Calculated properties

Compound & Space group & Case & Method & Remark & Result & experiment \\
\hline
tetragonal AuMg5 & P4/mmm & - & SCAN & - & density of electronic states g(E) within roughly 0.2 eV on either side of the Fermi level 0.354 states/eV per atom & - \\
trigonal gadolinium oxysulfide & P-3m1 & in the unit cell of Er2O2S & DFT-PBEsol & - & average nearest-neighbor distance ⟨dNN⟩ 2.351 angstrom; mean distance d_avg of the 4 nearest atoms from the Gd site 2.248 angstrom & - \\
cubic SnNiIn & F-43m & - & BLYP & - & mean atomic volume 21.7 A^3/atom & - \\
tetragonal InCu2BaS4 & I-42m & - & DFT-PBEsol & doubtful & resistivity ρ at 300 K 160.9 μΩ·cm & - \\
rock-salt scandium nitride & - & (110) in-plane biaxial strain of +3% & LAK & - & mean atomic volume 12.3 A^3/atom & unstrained ScN (Fm-3m): volume 11.46 Å³/atom (diffraction) \\
hexagonal IrRu7 & P-6m2 & - & DFT-r2SCAN & - & phonon-induced electrical resistivity parallel to the basal plane at 300 K 7.477 μΩ·cm; phonon resistivity ρph parallel to c at T = 300 K 8.147 μΩ·cm; electron-phonon mass enhancement parameter λ 0.447; electronic MFP λe (T = 300 K) 7.674 nm & - \\
HgZn7Se8 & P3m1 & - & DFT-HSE06 & - & calculated Eg 1.35 eV & - \\
rhombohedral ordered Cd0.2Zn0.8S & R3m & in the unit cell of CdZn4Se5 & Stillinger-Weber (force field) & - & lowest ω_opt(Γ) (< 0 if imaginary) 55.33 cm-1 & - \\
rhombohedral Sn2AsS & R-3m & - & DFT-HSE06 & - & density of electronic states g(E) within roughly 0.2 eV on either side of the Fermi level 0.420 states/eV per atom & - \\
orthorhombic SnPb3Se4 & Cmmm & - & DFT-r2SCAN & - & volumetric mass density 7.569 g/cm³; average nearest-neighbor distance ⟨dNN⟩ 3.055 angstrom; cell parameter a 8.688 angstrom; lattice parameter b 12.28 angstrom; lattice parameter c 4.342 angstrom; mean distance d_avg of the 6 nearest atoms from the Pb site 3.082 angstrom & - \\
orthorhombic AuLaBaS3 & Cmcm & - & r²SCAN+SOC & - & calculated Eg 2.03 eV & - \\
tetragonal Sn2NiCu5 & I4/mmm & - & DFT-PBEsol & - & ΔHf -0.02 eV/atom & - \\
cubic Pt3PdZr4Ge4 & P-43m & - & OFR2 & - & calculated min. direct gap 1.039 eV & - \\
rhombohedral TiSiC2 & R3m & - & PET-OMat-S (machine-learned potential) & - & bulk modulus 172 GPa & - \\
tetragonal ordered Sr0.25Ca0.75S & P4/mmm & uniaxial strain ε = +0.75% along [110] & vdW-DF2 & without LO-TO splitting & highest-frequency Γ mode without LO–TO splitting 279 cm-1 & - \\
SnPtMo2S8 & P-6m2 & - & HSE06+D3(BJ) & - & calculated Eg 0.00 eV & - \\